Simulation summary

TaWCo$_{4}$Al$_{2}$ (P4/mmm, #123) / OFR2 (remark: doubtful) / heat of formation: -0.37 eV per atom
PbNbNO$_{2}$ (P4/mmm, #123) / HSE06 hybrid DFT / calculated electronic band gap: 0.55 eV
HfO2 (P42/nmc), +0.8% uniaxial strain along [110] / PET-OMat-S (machine-learned potential) / volume: 11.3 Å^3/atom; vs experiment: unstrained HfO2 (P21/c): volume = 11.53 Å³/atom (diffraction)
Zr$_{2}$InN MAX phase, biaxially strained by -1.6% in the (0001) plane / DFT (PBEsol) / N(E) within ~0.2 eV of E$_{F}$: 0.381 states/eV per atom / strain energy per atom: 6.975 meV atom⁻¹ / average in-plane stress (tensile positive): -4.379 GPa